DFT results

Formula & Space group & System & Theory & Remark & Result & measured \\
\hline
orthorhombic Ca$_{3}$SiO & Imma & uniaxially strained by -2% along [100] & GW (G0W0@r2SCAN) & - & calculated lowest direct band-gap energy E$_{dir}$ 0.897 eV & unstrained Ca3SiO (Imma): band gap 0.87 eV (powder, diffuse reflectance) \\
tetragonal HfTiMoCo & P4mm & - & PET-OMat-S (machine-learned potential) & - & lowest zone-centre optic mode frequency (negative when imaginary) 98.06 cm⁻¹ & - \\
trigonal Al$_{3}$PAs$_{2}$ & P-3m1 & - & RPA@r2SCAN & - & formation energy -0.35 eV per atom & - \\
trigonal Sn$_{3}$S$_{2}$Se$_{2}$Te$_{2}$ & P3m1 & - & r2SCAN+D3(BJ) & - & mean density of states in a window of roughly ±0.2 eV centred on E$_{F}$ 0.213 states/eV per atom & - \\
TlGa2 & I4/mmm & - & OFR2 & - & cell volume per atom 22.0 Å^3/atom & - \\
trigonal ordered Cs$_{1.5}$Rb$_{0.5}$KSb & P3m1 & - & r2SCAN & - & cell volume per atom 50.2 Å^3/atom & - \\
hexagonal Hf$_{6}$RuTeSe & P-6 & - & vdW-DF-cx & doubtful: it includes the strain energy of another functional's geometry & formation energy -0.54 eV per atom & - \\
tetragonal Nb$_{2}$VAu$_{2}$ & I4/mmm & - & PET-MAD-S 1.6 (machine-learned potential) & - & cell volume per atom 16.9 Å^3/atom & - \\
tetragonal TiRuNi$_{2}$Ge$_{2}$ & P4mm & - & HSE12s & - & cell volume per atom 13.2 Å^3/atom & - \\
tetragonal CaIr$_{2}$In$_{2}$ & I4/mmm & relaxed from Fmmm & rMS-RPBEl & - & mean density of states in a window of roughly ±0.2 eV centred on E$_{F}$ 0.439 states/eV per atom & - \\
monoclinic RbTaP$_{2}$O$_{8}$ & C2/m & uniaxially strained by +0.5% along [001] & AM05 & doubtful & harmonic mean of the directional hole effective masses 3.576 m0 & - \\
V7Fe & I4/mmm & - & r2SCAN & - & mean density of states in a window of roughly ±0.2 eV centred on E$_{F}$ 1.074 states/eV per atom & - \\
orthorhombic hafnium diselenide & Pca2$_{1}$ & - & HSE06 & - & calculated lowest direct band-gap energy E$_{dir}$ 1.870 eV & HfSe2 (1T, P-3m1): smallest direct gap 2.02 eV (reflectivity) \\
tetragonal W$_{2}$NbAl$_{5}$ & I4/mmm & - & r2SCAN & - & cell volume per atom 15.5 Å^3/atom & - \\
monoclinic CrTiN$_{2}$ & Cm & - & MACE-MPA-0 (machine-learned potential) & - & highest Γ-point phonon frequency of the simulation cell 448.7 cm⁻¹ & - \\
rhombohedral NbBi$_{6}$O$_{12}$ & R-3 & - & SevenNet-l3i5 (machine-learned potential) & - & bulk modulus B$_{0}$ 86 GPa & - \\
Hf2IrSi2 & P4/mbm & - & MS-B86bl & doubtful: it includes the strain energy of another functional's geometry & formation energy -0.97 eV per atom & - \\
W2MoGe2Si4 & Fmm2 & - & BLYP & doubtful: it includes the strain energy of another functional's geometry & formation energy 0.15 eV per atom & - \\
cubic NaPb$_{4}$Ta$_{3}$O$_{12}$ & Im-3m & using the NaBa$_{4}$Ta$_{3}$O$_{12}$ cell parameters & r2SCAN & - & harmonic mean of the directional hole effective masses 0.646 m0 & - \\
NbTiIr6 & P-6m2 & - & LDA & doubtful: it includes the strain energy of another functional's geometry & formation energy -0.64 eV per atom & - \\
orthorhombic Y$_{4}$GeBiSe$_{2}$ & Imma & P = 1 GPa & PBEsol & - & mean density of states in a window of roughly ±0.4 eV centred on E$_{F}$ 0.287 states/eV per atom & - \\
orthorhombic Ga$_{5}$N$_{3}$PAs & Imm2 & - & PET-MAD-S 1.6 (machine-learned potential) & without LO-TO splitting & highest Γ-point phonon frequency 586 cm⁻¹ & - \\
orthorhombic FePd$_{3}$Au & Cmcm & - & TM & - & calculated band-gap energy 0.00 eV & - \\
CuMoO4 & Cmcm & +2.4% uniaxial strain along [100] & PBEsol & - & maximum local spin moment 0.609 Bohr magnetons; strain-induced change in total energy 3.497 meV atom⁻¹; uniaxial stress (tension positive) 3.747 GPa & - \\
trigonal Sn$_{2}$PtS$_{6}$ & P-3m1 & - & r2SCAN+rVV10 & - & density ρ 5.340 g/cm^3; avg. NN distance r$_{NN}$ 2.509 angstrom; unit cell dimension a 3.621 angstrom; unit-cell edge length c 17.12 angstrom; average Sn-site bond length (6 nearest neighbors) 2.561 angstrom & - \\
Ir5Ag & P4/mmm & - & r2SCAN & - & mean density of states in a window of roughly ±0.2 eV centred on E$_{F}$ 0.860 states/eV per atom; isotropic shear modulus μ (Hill approximation) 145.6 GPa; VRH Young's modulus 373.0 GPa; c$_{11}$ 573.5 GPa; c$_{12}$ 148.5 GPa; c$_{13}$ 189.6 GPa & - \\
tetragonal Sr$_{2}$Au$_{3}$AlGa$_{4}$ & P-4m2 & - & r2SCAN & - & formation energy -0.61 eV per atom & - \\
monoclinic PbN3Br & P21/m & - & r2SCAN & - & average Br-site bond length (16 nearest neighbors) 3.418 angstrom & - \\
Fe3Si & Fm-3m & - & r2SCAN+rVV10 & - & calculated band-gap energy 0.00 eV & band gap 0 eV (metallic, no gap) \\
Zr4O2SbS & P-6m2 & - & WC & - & mean density of states in a window of roughly ±0.2 eV centred on E$_{F}$ 0.515 states/eV per atom & - \\
Hf2Pt2S3Se5 & P3m1 & -1% uniaxial strain along [1-100] & HLE17 & - & calculated lowest direct band-gap energy E$_{dir}$ 1.090 eV & - \\
hexagonal Sr$_{3}$Pt & P6$_{3}$22 & - & optB88-vdW & doubtful: it includes the strain energy of another functional's geometry & formation energy -0.60 eV per atom & - \\